Calculated properties

AM05 predicts that ordered In0.125Ga0.25Al0.625N (space group Pmm2) has a computed widest gap near the Fermi level of 1.901 eV and a computed gap between filled and empty levels of 1.901 eV.
r2SCAN+SOC gives the Rh2Ti(0 0 1) surface (space group Pnma) (slab thickness = 15.6 Å) a work function of 4.36 eV.
r2SCAN gives Fe_{Nb} in Cr3Si-type AlNb3 (1 in every 24 substituted) a substitution energy of 0.94 eV.
PBEsol gives Pt_{Ni} (next to 4 Mn and 8 Ni) in Fe2MnNi5Pd4 (space group P4/mmm) (10% Pt substitution) a lattice constant a of 3.699 Å, a lattice constant c of 10.94 Å, a mean distance from the doped site to its 12 nearest neighbours of 2.579 Å and a change in volume per atom of 1.733 %.
r2SCAN+D3(BJ) gives Bi4S2Sb2Te7 (space group P1) (remark: doubtful: it includes the strain energy of another functional's geometry) an energy of formation of -0.23 eV per atom.
HSE06 gives the (100) surface of Cs3ReO4 (space group I-42m) (6.7 Å film) a computed smallest direct gap of 2.166 eV.
rVV10 gives a sheet of GeSe3Ti (space group R-3) (layer count 2) (remark: doubtful: the cells may differ in a second way, such as a distortion that only some of them made, so their differences needn't come from the stated change) a cleavage energy of -0.03 J/m².
HSE06 predicts that V_{Al}[0] (site 4 of 6) in ordered Ga0.4Al0.6P0.5Sb0.5 (space group P1) (supercell of 40 atoms) has a computed gap between filled and empty levels of 0.000 eV.
r2SCAN+D3(BJ) predicts that a sheet of Hf2S4Se2Ta (space group C2/m) (1 ML) has a mean distance to the nearest neighbour of 2.528 Å, a height between the outermost atoms of 3.259 Å, a lattice constant a of 3.574 Å and a lattice constant b of 18.60 Å.
SCAN gives P_{N} (4-fold site) in Ca3Li4N6Si2 (space group C2/m) (1 in every 12 substituted) (remark: doubtful: it includes the strain energy of another functional's geometry) a substitution energy of 1.84 eV.
PBEsol predicts that V_{Cu}[0] in Cu2GeMgSe4 (space group I-42m) (supercell size: 32 atoms, reference: pure elements) has a defect formation energy of 0.47 eV.
Measurements on GaTe (P63/mmc) find a smallest direct gap of 1.45 eV (film, optical transmission). sX-LDA gives Mn_{Ga} in hexagonal GaTe (space group P6_3/mmc) (1 in every 16 substituted) (remark: doubtful: the moment doesn't fit the electron count, so bands are partly filled on this k-mesh) a computed widest gap near the Fermi level of 0.258 eV, a computed gap between filled and empty levels of 0.000 eV, a net spin moment of the cell of 4.5 μB and a largest spin moment on one atom of 4.628 μB.
HSE06 gives the Au5Cu4Ga2(1 0 0) surface (space group C2/m) (slab thickness = 12.8 Å) a work function of 4.62 eV.
AM05 predicts that Zr_{i}[0] in Si3TiWZr3 (space group P-6c2) (supercell of 32 atoms) has a density of states within about 0.4 eV of the Fermi level of 0.586 states/eV per atom.
r2SCAN gives S_{i}[0] in MnS6Y2Zr (space group R3) (supercell of 30 atoms) a largest shift of a host atom of 0.749 Å.
vdW-DF gives V_{O}[0] in Cu3InO2 (space group Pccm) (supercell size: 24 atoms, reference: pure elements) (remark: doubtful: it includes the strain energy of another functional's geometry) a defect formation energy of 2.03 eV.
SevenNet-0 (machine-learned potential) gives O3PSc (space group R3m) an elastic constant C44 of 20.94 GPa, a Poisson's ratio (Hill average) of 0.331, a longitudinal speed of sound in a polycrystal of 5.763 km/s, a transverse speed of sound in a polycrystal of 2.899 km/s and an elastic Debye temperature of 397.1 K.
HSE06 gives V_{Zn}[0] in IrYZn4 (space group F-43m) (supercell size: 24 atoms, reference: pure elements) (remark: doubtful: it includes the strain energy of another functional's geometry) a defect formation energy of 1.53 eV.
LDA predicts that Ge3Mo4V (space group C2/c) has a density of states within about 0.4 eV of the Fermi level of 0.634 states/eV per atom.
r2SCAN gives Y5Bi4Se (space group I4/m) a density of states within about 0.2 eV of the Fermi level of 0.232 states/eV per atom.
PBEsol predicts that V_{Rh}[0] (next to 12 Rh) in MoRh7 (space group Fm-3m) (in the rhodium-rich limit, using a cell of 32 atoms) has a defect formation energy of 2.17 eV.
PBEsol gives Pd_{Hf}[0] in HfPd6Ta (space group P6_3/mmc) (supercell of 32 atoms) a density of states within about 0.4 eV of the Fermi level of 0.393 states/eV per atom.
Experimentally, In0.8Ga0.2N (alloy, P63mc) has a band gap of 0.98 eV (film, 10 K, photoluminescence). HSE06 predicts that V_{N}[0] (next to 4 In) in ordered In0.8Ga0.2N (space group Imm2) (supercell of 30 atoms) has a computed widest gap near the Fermi level of 1.578 eV and a computed gap between filled and empty levels of 0.000 eV.
PBEsol gives the Cu2HfS2Se(0 0 1) surface (space group C2/m) (slab thickness = 6.6 Å) a computed smallest direct gap of 0.471 eV.